{"formula": "In", "sg": "#139", "xc": "r2SCAN meta-GGA", "density of states N(E) averaged over approximately EF ± 0.2 eV [states/eV per atom]": 0.416, "mean carrier speed at the Fermi energy [10⁵ m/s]": 15.83}
{"formula": "ordered Cd₀.₅Zn₀.₅Te", "sg": "#115", "xc": "PET-MAD-S 1.6 (machine-learned potential)", "K0 [GPa]": 42}
{"formula": "Sn₂Au₃Pd", "sg": "#12", "xc": "PET-MAD-S 1.6 (machine-learned potential)", "Hill-averaged shear modulus GH [GPa]": 16.85, "Hill-averaged Young's modulus [GPa]": 47.46}
{"formula": "γ-Si₃N₄", "sg": "#227", "xc": "GGA-PBEsol", "CBM effective mass [m_0]": 0.38, "experimental value": "Si3N4 (amorphous): electron mass 0.5 m_e (film, approximate value)"}
{"formula": "ordered Hf₀.₅Zr₀.₅SiO₄", "sg": "#6", "xc": "SCAN", "remark": "doubtful: it includes the strain energy of another functional's geometry", "formation enthalpy [eV atom⁻¹]": -3.3}
{"formula": "calcite-type AlBO₃", "xc": "WC", "computed energy gap [eV]": 5.8}
{"formula": "Ga3AlAs3Sb", "sg": "P3m1", "case": "-2.4% biaxial strain in the (10-10) plane", "xc": "GFN1-xTB (tight binding)", "average volume per atom [A^3/atom]": 24}
{"formula": "Ruddlesden–Popper Sr3Ti2O7", "sg": "I4/mmm", "case": "+1% biaxial strain in the (001) plane", "xc": "AM05", "computed energy gap [eV]": 1.8, "experimental value": "unstrained Sr3Ti2O7 (I4/mmm): band gap 3.44 eV (powder, 295 K, diffuse reflectance)"}
{"formula": "Ga₃P₂As", "sg": "#156", "case": "[11̄00]–[0001] shear strain: +1.8%", "xc": "GFN1-xTB (tight binding)", "strain energy Es [meV per atom]": 0.719, "shear stress τ [GPa]": 0.565}
{"formula": "NaCl-type BaO", "xc": "PBE+D3", "CBM effective mass [m_0]": 0.49, "experimental value": "BaO (phase not stated): electron mass 0.86 m_e (500 to 700 K, polaron, Hall mobility)"}
{"formula": "Ge₂N₂O", "sg": "#36", "case": "biaxially strained by +2% in the (100) plane", "xc": "GGA-PBE", "distance from Ge to its farthest first-shell neighbor [Å]": 1.864, "perpendicular strain ε⊥ along the (100) normal [%]": -0.883}
{"formula": "InN", "xc": "PET-OMat-S+D3(BJ) (machine-learned potential)", "min. optical phonon freq. at Γ (imag. as negative) [cm⁻¹]": 90.72}
{"formula": "SrCa₂P₂O₈", "sg": "#166", "case": "uniaxially strained by +2.4% along [0001]", "xc": "HSE06@PBE", "computed smallest direct gap [eV]": 7.399}
{"formula": "Cu₂HfSc", "sg": "#123", "case": "uniaxially strained by +1% along [100]", "xc": "r2SCAN meta-GGA", "density of states N(E) averaged over approximately EF ± 0.2 eV [states/eV per atom]": 0.944, "strain energy Es [meV per atom]": 0.426, "longitudinal stress in uniaxial tension (+) or compression (−) [GPa]": 0.753}
{"formula": "ordered Na₀.₅Li₀.₅Ta₀.₅Nb₀.₅O₃", "sg": "#146", "xc": "optB86b-vdW", "computed energy gap [eV]": 3.3}
{"formula": "GaMo₆As", "sg": "#200", "case": "using the Mo₆GaSb cell parameters", "xc": "WC", "computed energy gap [eV]": 0.0}